1. NaYF4 (R-3m): PET-MAD-S 1.6 (machine-learned potential) shear modulus (Hill average) 36.83 GPa, Young's modulus (Hill average) 91.10 GPa, elastic constant C11 142.5 GPa, elastic constant C12 46.40 GPa, elastic constant C13 25.78 GPa, elastic constant C33 72.98 GPa
2. BP, sheet: GGA-PBEsol electron affinity 4.30 eV
3. rock-salt ScN (Fm-3m), +3.38% shear strain between [110] and [001]: GGA-PBE density of states within about 0.2 eV of the Fermi level 0.025 states/eV per atom
4. alpha-CaF$_2$, +1% [001] uniaxial strain: GGA-PBE volume 14.1 Å³ per atom [experiment: unstrained CaF2 (Fm-3m): volume = 13.59 Å³/atom (diffraction)]
5. BaFe$_2$HfO$_6$ (R3, No. 146): GGA-PBE (remark: without LO-TO splitting) top optical phonon 619 cm⁻¹
6. pilsenite (Bi$_4$Te$_3$): PBE+D3(BJ) lattice constant a 4.445 Å, lattice constant c 41.56 Å, density 8.539 g/cm³, mean distance to the nearest neighbour 3.101 Å [experiment: a = 4.446, c = 41.94 Å (pilsenite, X-ray diffraction), density = 8.45 g/cm³ (pilsenite)]
7. Nb$_6$AlSb (Pm$\bar{3}$, No. 200), +1.5% [111] uniaxial strain: GGA-PBEsol volume 17.9 Å³ per atom
8. ordered Ba$_{0.5}$Sr$_{0.5}$HfO$_3$ (P4/mmm, No. 123), ε$_{biax}$ = -1% in the (001) plane: GGA-PBEsol (remark: doubtful) hole mass (harmonic mean over directions) 1.234 m_e
9. delta-MoN (P63mc): MACE-MPA-0 (machine-learned potential) volume 9.9 Å³ per atom [experiment: volume = 10.01 Å³/atom (diffraction)]
10. rutile MgF$_2$ (P4$_2$/mnm, No. 136), +1.6% [110] uniaxial strain: PBEsol+D3 mean electron mass 0.52 electron masses
11. ordered W$_{0.5}$Mo$_{0.5}$O$_3$ (Cmm2, No. 35), +1.5% [010] uniaxial strain: SevenNet-l3i5 (machine-learned potential) volume 14.6 Å³ per atom
12. ordered Hf$_{0.4}$Zr$_{0.6}$S$_{1.4}$Se$_{0.6}$ (P3m1, No. 156), ε$_{biax}$ = +3% in the (0001) plane: rev-vdW-DF2 lattice constant a 3.783 Å, lattice constant c 29.17 Å, density 5.016 g/cm³, mean distance to the nearest neighbour 2.606 Å, shortest distance from Se to its first shell of neighbours 2.699 Å, longest distance from Se to its first shell of neighbours 2.717 Å
13. Ba$_2$HfPbO$_6$ (P4/mmm, No. 123): GGA-PBEsol density 8.373 g/cm³, mean distance to the nearest neighbour 2.265 Å, lattice constant a 4.220 Å, lattice constant c 8.421 Å, mean distance from the Hf site to its 6 nearest neighbours 2.092 Å
14. Co3PdSi4 (R3), -1% biaxial strain in the (10-10) plane: GFN1-xTB (tight binding) energy relative to the unstrained cell 1.729 meV/atom, mean in-plane stress, positive in tension -2.284 GPa
15. MoIrGe$_2$ (P2$_1$, No. 4): rSCAN volume 15.2 Å³ per atom
16. ordered W$_{0.5}$Mo$_{0.5}$Se$_2$ (P$\bar{6}$m2, No. 187): r²SCAN+rVV10 volume 20.7 Å³ per atom
17. AuTlSe$_2$ (I$\bar{4}$m2, No. 119), at the lattice parameters of AgTlSe$_2$: r²SCAN+D4 density of states within about 0.2 eV of the Fermi level 0.617 states/eV per atom, mean Fermi velocity 4.700 10⁵ m/s
18. Nb$_2$WMo$_2$ (R$\bar{3}$m, No. 166), ε$_{biax}$ = -2% in the (0001) plane: PET-OMAD-S (machine-learned potential) volume 16.0 Å³ per atom
19. SnPbBr4 (P2/m), +5.4% shear strain between [010] and [001]: HSE06@PBE calculated band gap 2.72 eV
20. InGa2N3 (Cm): GGA-PBE lattice constant a 12.36 Å, lattice constant b 3.332 Å, lattice constant c 7.947 Å, density 6.232 g/cm³, mean distance to the nearest neighbour 1.996 Å, β of the conventional cell 105.2 °
21. ordered Al$_3$Si$_{0.5}$Ge$_{0.5}$ (P$\bar{6}$m2, No. 187), -1.5% [1$\bar{1}$00] uniaxial strain: GGA-PBE mean transverse strain 0.536 %
22. AlBNAs (P$\bar{6}$m2, No. 187): PBE+D3(BJ) energy of formation -0.17 eV per atom
23. Si$_5$C$_3$Ge$_2$ (I$\bar{4}$m2, No. 119): PET-MAD-S 1.6 (machine-learned potential) volume 13.8 Å³ per atom
24. VTaAs2Br2, sheet: GGA-PBE density of states within about 0.2 eV of the Fermi level 0.614 states/eV per atom, spin polarisation near the Fermi level -30.41 %, largest spin moment on one atom 1.161 μB